DFT results

According to PET-MAD-S 1.6 (machine-learned potential), orthorhombic SiGe (Pmma) has a lowest optical phonon at the zone centre (negative if imaginary) of 110.5 cm⁻¹.
According to DFT (PBE), tetragonal AgZn2InS4 (I-42m) has a calculated smallest direct gap of 1.089 eV.
According to DFT (PBEsol), a sheet of WMoO6 (remark: doubtful) has an electron affinity of 8.70 eV.
According to PET-OMat-S (machine-learned potential), trigonal InAl3N4 (P3m1) (under uniaxial strain of -3.6% in the [0001] direction) has a lowest optical phonon at the zone centre (negative if imaginary) of 99.10 cm⁻¹.
At the DFT (r2SCAN) level, cubic ScTiCo4 (F-43m) shows a density of states within about 0.2 eV of the Fermi level of 1.001 states/eV per atom.
According to DFT (r2SCAN), orthorhombic SnSiO4 (Pmma) has a calculated band gap of 3.06 eV.
At the SCAN level, trigonal PtNiGe3 (P3m1) (remark: doubtful: it includes the strain energy of another functional's geometry) shows a formation energy of -0.21 eV/atom.
According to EAM (force field), A15 Mo3Pt (Pm-3n) (remark: without LO-TO splitting) has a highest zone-center phonon of 339 cm-1.
At the DFT (PBE) level, orthorhombic TaNb2 (Fmmm) (-1.6% equibiaxial strain in (001)) shows a lattice constant a of 3.258 Å, a lattice constant b of 4.623 Å, a lattice constant c of 14.35 Å, a density of 11.27 g/cm³, a mean distance to the nearest neighbour of 2.828 Å and a shortest distance from Nb to its first shell of neighbours of 2.828 Å.
According to DFT (PBE), CdCo3O4 (Pm) (remark: not the ground state) has a formation energy of -0.68 eV/atom.
According to PBE+D3(BJ), alpha-lithium aluminium oxide (+2% equibiaxial strain in (0001)) has an energy relative to the unstrained cell of 9.453 meV/atom and a mean in-plane stress, positive in tension of 9.162 GPa.
According to optB86b-vdW, tetragonal Na2CaNI (P4/mmm) (remark: doubtful) has a volume of 22.5 Å³/atom.
According to DFT-LDA, KF (Fm-3m) (remark: without LO-TO splitting) has a highest zone-center phonon of 212 cm-1. When KF (Fm-3m) is measured, the highest zone-centre phonon is 185.8 cm⁻¹.
At the PBE+D3(BJ) level, hexagonal WMoO4 (P-6m2) shows a lowest optical phonon at the zone centre (negative if imaginary) of 24.05 cm⁻¹.
At the MACE-MPA-0 (machine-learned potential) level, tetragonal AgScSe2 (I4_1/amd) shows a volume of 22.8 Å³/atom.
At the DFT (PBE) level, rhombohedral ScAlGa2N4 (R3m) (+1.6% equibiaxial strain in (0001)) shows a lattice constant a of 3.092 Å, a lattice constant c of 29.43 Å, a density of 5.466 g/cm³, a mean distance to the nearest neighbour of 2.146 Å, a shortest distance from Al to its first shell of neighbours of 2.111 Å and a longest distance from Al to its first shell of neighbours of 2.119 Å.
At the DFT (r2SCAN) level, orthorhombic InGaAl2N4 (Pmm2) shows a formation energy of -0.95 eV/atom.
According to DFT (r2SCAN), trigonal PbCdSSe (P3m1) (under uniaxial strain of -0.5% in the [11-20] direction) has a hole mass (harmonic mean over directions) of 0.533 m_e, an energy relative to the unstrained cell of 0.145 meV/atom and a uniaxial stress, positive in tension of -0.284 GPa.
According to DFT-LDA, rhombohedral FeCo (R-3m) has a magnetic moment of 2.08 μB/atom. Experimentally, FeCo (Pm-3m) has a saturation moment per atom of 2.5 μB (0 K).
According to GFN1-xTB (tight binding), orthorhombic Co2NiSi6 (Cmmm) has an energy relative to the I4/mmm order of -2.120 meV/atom.
According to DFT (r2SCAN), rhombohedral ScLuO3 (R-3c) (remark: doubtful: it includes the strain energy of another functional's geometry) has a formation energy of -3.72 eV/atom.
According to PW91, BaNbO2S (P4/mmm) has a density of states within about 0.2 eV of the Fermi level of 0.266 states/eV per atom.
According to PBE+D3(BJ), trigonal VNb3S4Se4 (P-3m1) (-1% equibiaxial strain in (0001)) has a calculated band gap of 0.00 eV.
According to DFT-LDA, cubic AuMn (Pm-3m) (in the VMn lattice) has a density of states at the Fermi level of 1.460 states/eV per atom, a mean Fermi velocity of 3.523 10⁵ m/s, a spin polarisation near the Fermi level of -18.22 % and a largest spin moment on one atom of 2.073 μB. Measurements on unstrained AuMn (phase not stated) find an ordered moment of 4.6 μB (for Mn, neutron diffraction).
According to MACE-MPA-0+D3(BJ) (machine-learned potential), K2HgTiTe4 (I-42m) (-3% biaxial strain in the (001) plane) (remark: without LO-TO splitting) has a highest zone-center phonon of 254 cm-1.
At the PET-OMat-S (machine-learned potential) level, cubic Cs2TlBiBr6 (Fm-3m) (-0.75% equibiaxial strain in (001)) shows a volume of 43.8 Å³/atom.
At the SevenNet-l3i5 (machine-learned potential) level, orthorhombic Mg10TlAs (Amm2) (remark: doubtful: it relaxed to a cell whose proportions differ from the given one's by over 8%) shows a lowest optical phonon at the zone centre (negative if imaginary) of 35.89 cm⁻¹.
According to DFT (PBE), monoclinic Na2SnCSiO7 (P2_1/m) (remark: doubtful: it includes the strain energy of another functional's geometry) has a formation energy of -1.88 eV/atom.
At the MACE-MPA-0 (machine-learned potential) level, monoclinic LiGaSiO4 (C2/m) shows a shear modulus (Hill average) of 68.57 GPa, a Young's modulus (Hill average) of 173.8 GPa, a Poisson's ratio (Hill average) of 0.268, a longitudinal speed of sound in a polycrystal of 7.280 km/s, a transverse speed of sound in a polycrystal of 4.101 km/s and an elastic Debye temperature of 634.4 K.
At the PBE+D3 level, monoclinic InGaAs2 (C2) (P-4m2 atomic arrangement) (remark: doubtful: it includes the strain energy of another functional's geometry) shows an energy relative to the C2 order of 7.772 meV/atom.
According to PET-OMat-S (machine-learned potential), kappa-Fe3AlC (Pm-3m) has a volume of 10.4 Å³/atom.
At the SevenNet-l3i5 (machine-learned potential) level, a sheet of ZrS2 (-1.5% biaxial strain in its plane) shows a lowest optical phonon at the zone centre (negative if imaginary) of 168.3 cm⁻¹.